- Pd2Si2Y (I4/mmm): r2SCAN unit cell dimension a 4.131 Å, unit-cell edge length c 9.941 Å; vs expt.: a = 4.128, c = 9.857 Å (powder, X-ray diffraction)
- KBa3Nb4O12 (P4/mmm), neutral Nb interstitial, 40-atom cell, from the pure elements: r2SCAN+SOC formation energy E_f 6.81 eV
- Ag4Al3 (Immm), (100) surface, 6.1 Å film: r2SCAN+SOC (remark: doubtful: it includes the strain energy of another functional's geometry) specific surface energy 1.05 J m-2
- wurtzite gallium mononitride, molybdenum substitutional on gallium, 1 out of 18: optB86b-vdW (remark: doubtful: the moment doesn't fit the electron count, so bands are partly filled on this k-mesh) total spin magnetic moment of the cell 1.518 Bohr magnetons, highest spin magnetic moment among all atomic sites 1.094 Bohr magnetons
- Mo2S7Sn2Te (Cm), tantalum substitutional on molybdenum, 1 out of 6: r2SCAN+D3(BJ) (remark: doubtful: it includes the strain energy of another functional's geometry) substitution energy E_sub -1.25 eV
- Co2Ni3Si10 (I4/mmm), germanium substitutional on silicon (site 1 of 3), Ge doping level: 10%: r2SCAN unit cell dimension a 3.794 Å, unit-cell edge length c 26.88 Å, ⟨d_NN⟩ (dopant site, 10-fold coordination) 2.567 Å, relative variation of the volume per atom 1.702 %
- Al11Co (P-3m1), platinum substitutional on cobalt, 1 out of 4: PBEsol density of states within about 0.4 eV of the Fermi energy 0.469 states/eV per atom, spin polarization near E_F -8.77 %, highest spin magnetic moment among all atomic sites 0.602 Bohr magnetons
- Cr2SbTe6 (P-31m), (11-20) face, 10.5 Å thick: r2SCAN (remark: not the ground state) specific surface energy 0.46 J m-2
- Hf2InRh2 (P4/mbm), (101) face, 10.3 Å thick: PBEsol work function Φ 3.77 eV
- AlGa2In3N6 (P2): r2SCAN unit cell dimension a 4.767 Å, lattice constant b 4.734 Å, unit-cell edge length c 7.395 Å
- Ga2S2Te (C2/m): rev-vdW-DF2 mean atomic volume 21.6 Å³ per atom
- PoSe3 (Im-3m): PET-MAD-S 1.6 (machine-learned potential) mean atomic volume 26.0 Å³ per atom
- Co2Cu5Pt2 (Imm2): r2SCAN ρ_calc 12.27 g/cc, average nearest-neighbor distance 2.510 Å, unit cell dimension a 3.686 Å, lattice constant b 7.817 Å, unit-cell edge length c 7.760 Å, average distance d_avg from Co to the 12 nearest atoms 2.588 Å
- pyrite palladium diselenide: HSE06 (remark: doubtful: it includes the strain energy of another functional's geometry) formation energy from the elements -0.26 eV per atom
- H2Hf2Pd (I4/mmm), (101) face, 9.2 Å thick: PET-MAD-S 1.6 (machine-learned potential) specific surface energy 2.07 J m-2
- CGe2 (I41/amd), (110) face, 14.7 Å thick: HISS calculated band gap 0.00 eV